## 2H-CuInO2 (space group P63/mmc), -2.4% biaxial strain in the (0001) plane
GGA-PBEsol results
calculated lowest direct bandgap: 0.757 eV

## GeHfO4 (space group Cmmm)
HSE results
calculated lowest direct bandgap: 3.355 eV

## Ga2AlAs2Sb (space group Imm2)
r²SCAN results
lowest zone-center optical phonon frequency (negative if imaginary): 63.15 1/cm

## HgSnCO (space group R3m)
HSE results
calculated VBM–CBM gap: 0.31 eV

## CuNi3 (space group I4/mmm), at 6 GPa
GGA-PBEsol results
volume: 10.4 Å³/atom

## CaBe2Ge2-type SrPt2As2, -2.4% biaxial strain parallel to (100)
GGA-PBEsol results
remark: doubtful
E_strained − E_unstrained: 10.44 meV atom⁻¹

## ordered Sn0.5Si0.5C (space group P-4m2), +0.8% biaxial strain parallel to (001)
MACE-MPA-0 (machine-learned potential) results
volume: 13.4 Å³/atom

## In7PAs6 (space group R3)
GFN1-xTB (tight binding) results
elastic modulus C44: 11.96 GPa
ν (Hill average): 0.385
calculated Vickers hardness (empirical relation): 2.051 GPa
polycrystalline longitudinal sound velocity: 3.646 km/s
aggregate shear-wave velocity VS: 1.576 km/s
elastic Debye temperature θD: 174.9 K

## MoCr2Si6 (space group C222), +1% biaxial strain parallel to (001)
GGA-PBE results
volume: 12.7 Å³/atom

## ordered In0.5Ga0.25Al0.25N (space group Cm), +0.8% biaxial strain parallel to (001)
GGA-PBEsol results
calculated VBM–CBM gap: 0.78 eV

## AgAlO2 (space group R-3m)
HSE06@PBE results
calculated VBM–CBM gap: 2.52 eV
expt.: band gap 3.2 eV (3-layer polytype, powder, diffuse reflectance)

## ordered AlP0.75As0.25 (space group Cm)
PET-OMAD-S (machine-learned potential) results
G_Hill: 40.65 GPa
Hill-averaged Young's modulus: 104.0 GPa